{"formula": "Hf2BN", "sg": "Cmcm, #63", "xc": "r²SCAN", "average volume per atom [Å^3/atom]": 12}
{"formula": "Lu3Ru9Ga2B4", "sg": "P6/mmm, #191", "xc": "r²SCAN", "average volume per atom [Å^3/atom]": 14}
{"formula": "Co2Mn2O5(OH)3", "sg": "Pm, #6", "xc": "r2SCAN+rVV10", "average volume per atom [Å^3/atom]": 8}
{"formula": "Be3As2 (beryllium arsenide)", "sg": "Ia-3, #206", "xc": "r²SCAN", "average volume per atom [Å^3/atom]": 15}
{"formula": "Cs3TlF6", "sg": "I4/mmm, #139", "experiment": "volume = 22.22 Å³/atom (diffraction)", "xc": "r²SCAN", "average volume per atom [Å^3/atom]": 24}
{"formula": "LiSrGaAs2", "sg": "Cmme, #67", "xc": "r²SCAN", "average volume per atom [Å^3/atom]": 22}
{"formula": "NaSn", "sg": "I4_1/acd, #142", "experiment": "volume = 29.73 Å³/atom (diffraction)", "xc": "r²SCAN", "average volume per atom [Å^3/atom]": 30}
{"formula": "ScAl3N4", "sg": "Pmn21", "xc": "r²SCAN", "average volume per atom [Å^3/atom]": 11}
{"formula": "Lu6AgC2Bi", "sg": "Fm-3m, #225", "xc": "r²SCAN", "average volume per atom [Å^3/atom]": 21}
{"formula": "CoZn3", "sg": "Pm-3m, #221", "xc": "r²SCAN", "average volume per atom [Å^3/atom]": 13}
{"formula": "Sr2La2Lu4O11", "sg": "P1, #1", "xc": "r2SCAN+rVV10", "average volume per atom [Å^3/atom]": 15}
{"formula": "Sr2Au(PO4)2", "sg": "C2/m, #12", "xc": "r²SCAN", "average volume per atom [Å^3/atom]": 15}
{"formula": "K2NiF6 (dipotassium hexafluoronickelate)", "sg": "Fm-3m, #225", "xc": "r²SCAN", "average volume per atom [Å^3/atom]": 14}
{"formula": "Lu2In2Hf3O12", "sg": "P-1, #2", "xc": "r²SCAN", "average volume per atom [Å^3/atom]": 12}
{"formula": "K2PdTe2", "sg": "Immm", "xc": "r²SCAN", "average volume per atom [Å^3/atom]": 33}
{"formula": "Ac6NiI10", "sg": "P-1, #2", "xc": "r2SCAN+rVV10", "average volume per atom [Å^3/atom]": 45}